First-principles data

With r²SCAN, we obtain for Cu3Cd2Ga (space group P4132) a shear modulus μ of 57 GPa and a Young's modulus of 147 GPa.
Calculations on Al2Ge5O13 (space group No. 2) with QSGW with the vertex yield a quasiparticle band gap from QSGW including vertex corrections of 6.52 eV and a lowest direct QP bandgap (QSGW incl. vertex correction) of 6.52 eV.
Calculations on NaGdI4 (space group No. 13) with an estimate of Ce³⁺'s light (PBEsol ΔSCF and a learned potential's force constants, scaled to measurement) yield an estimated Ce³⁺ 5d–4f photoluminescence (PL) energy of 3.21 eV.
With HSE, we obtain for Sn6SiO8 (space group No. 186) a calculated minimum direct energy gap of 2.54 eV.
Calculations on CsLu2CuTeSe3 (space group No. 36) with r2SCAN+rVV10 yield a formation energy from the elements of -1.53 eV atom⁻¹.
With r2SCAN+U, we obtain for the (0001) surface of Mn2CrSbO6 (space group R32) a specific surface energy of 0.67 J/m^2.
With HSE, we obtain for LuIn3O6 (space group R32) a calculated electronic band gap of 3.04 eV.
With r2SCAN+U, we obtain for Mn2InTaO6 (space group R3) a largest atom-resolved magnetic moment of 4.21 μ_B, a saturation magnetisation μ_0M_s of 0.00 T and a lowest energy among non-FM spin configurations, referenced to FM of -21 meV per magnetic atom.